Simulation summary

| crystal | symmetry | case | functional | cell volume per atom [Å3/atom] | experimental value |
|---|---|---|---|---|---|
| orthorhombic InCuO | Cmme | - | DFT (r2SCAN) | 17.8 | - |
| SnSiC2 | P3m1 | - | MACE-MPA-0 (machine-learned potential) | 13.5 | - |
| tetragonal PtNi3Ge2Si2 | P4mm | (001) plane strained biaxially by -3% | DFT (PBE) | 12.9 | - |
| BeCu3O4 | Cm | - | MACE-MPA-0 (machine-learned potential) | 10.2 | - |
| rhombohedral Hg2NBr | R3m | under 8 GPa pressure | PBE+D3(BJ) | 21.2 | - |
| monoclinic BiSbO4 | P2_1/c | - | SevenNet-l3i5+D3(BJ) (machine-learned potential) | 14.8 | BiSbO4 (C2/c): volume = 12.86 Å³/atom (293 K, diffraction) |
| trigonal WSeTe | P3m1 | - | rev-vdW-DF2 | 23.1 | - |
| hexagonal TaNb2N3 | P-62m | - | DFT (r2SCAN) | 10.8 | - |
| KTlAl2F8 | Cmmm | +1% biaxial strain in the (001) plane | PET-OMat-S (machine-learned potential) | 14.4 | - |
| LaRh2InSn | I4mm | - | DFT (PBEsol) | 21.6 | - |
| rhombohedral Bi2Te3 | R-3m | - | GFN1-xTB (tight binding) | 30.3 | volume = 33.95 Å³/atom (diffraction) |
| cubic SnSi3C4 | P-43m | - | PET-OMat-S (machine-learned potential) | 11.8 | - |